Simulation summary

With MACE-MPA-0 (machine-learned potential), we obtain for monoclinic LiNi4Sb [C2/m] a volume per atom of 12.4 Å3/atom.
With r²SCAN+D3(BJ)-ATM, we obtain for monoclinic BaCaGeS4 [P21/m] a volume per atom of 25.2 Å3/atom.
With PET-OMat-S (machine-learned potential), we obtain for orthorhombic As2BaCdSr [Cmc21] (under biaxial strain of -1% in the (001) plane) a volume per atom of 31.0 Å3/atom.
With HSE12s, we obtain for tetragonal MgN4SnY2 [I-42m] a volume per atom of 16.0 Å3/atom.
With DFT (r2SCAN), we obtain for Zn2SnGeP4 [I-4] a volume per atom of 21.2 Å3/atom.
With PET-MAD-S 1.6 (machine-learned potential), we obtain for tetragonal AgAuPdY [I-4m2] a volume per atom of 19.0 Å3/atom.
Calculations on rhombohedral BiGeTe3 [R-3] (+1.5% uniaxial deformation along [1-100]) with PET-OMat-S+D3(BJ) (machine-learned potential) yield a volume per atom of 32.3 Å3/atom.
Calculations on tetragonal MoNb2Zn [P4/mmm] (-2.25% uniaxial deformation along [110]) with hybrid DFT (HSE06) yield a volume per atom of 16.2 Å3/atom.
Calculations on monoclinic S4SeSn [P2/m] (under 2 GPa pressure) with optB88-vdW yield a volume per atom of 21.4 Å3/atom.
With DFT (r2SCAN), we obtain for tetragonal Cs2F5MoO [I4mm] (under biaxial strain of -1.2% in the (001) plane) a volume per atom of 20.9 Å3/atom.
With DFT-PBEsol, we obtain for Mg5Cu3 [Cmmm] a volume per atom of 16.5 Å3/atom.
Calculations on orthorhombic O2Sr [Cmcm] with sX-LDA yield a volume per atom of 16.4 Å3/atom. Measurements on O2Sr (I4/mmm) find a volume of 13.76 Å³/atom (diffraction).
Calculations on rhombohedral Al5Ga2P4Sb3 [R3m] (under biaxial strain of +1.5% in the (11-20) plane) with PBE0+SOC yield a volume per atom of 24.5 Å3/atom.
With HSE12, we obtain for monoclinic ordered BeZnTe0.5Se1.5 [Pm] (under biaxial strain of -1% in the (100) plane) a volume per atom of 20.9 Å3/atom.
With DFT-PBEsol, we obtain for orthorhombic ordered In0.5Al0.5P0.25Sb0.75 [Pmm2] a volume per atom of 29.3 Å3/atom.
Calculations on orthorhombic ReW2 [Cmmm] with DFT-PBEsol yield a volume per atom of 15.3 Å3/atom.
Calculations on In2Ge2ScGaTe6 [C2] with DFT-PBEsol yield a volume per atom of 27.4 Å3/atom.
With DFT (r2SCAN), we obtain for wurtzite BSb a volume per atom of 18.0 Å3/atom.
Calculations on Mg2NiGa3 [Pmm2] with r²SCAN+rVV10 yield a volume per atom of 16.3 Å3/atom.
With r²SCAN+rVV10, we obtain for hexagonal Ga2Ni4ScY [P-6m2] a volume per atom of 15.1 Å3/atom.
With DFT (LDA), we obtain for BaSnS3 [R-3c] a volume per atom of 24.2 Å3/atom.
Calculations on B2 PtSc [Pm-3m] with DFT-PBEsol yield a volume per atom of 17.3 Å3/atom. As measured, it has a volume of 17.48 Å³/atom (diffraction).
Calculations on orthorhombic ordered Mg0.5Zn0.5Te [Pmc21] (under biaxial strain of -1.2% in the (100) plane) with DFT (r2SCAN) yield a volume per atom of 30.8 Å3/atom.
With hybrid DFT (HSE06), we obtain for trigonal BaBiMoO6 [P312] a volume per atom of 16.6 Å3/atom.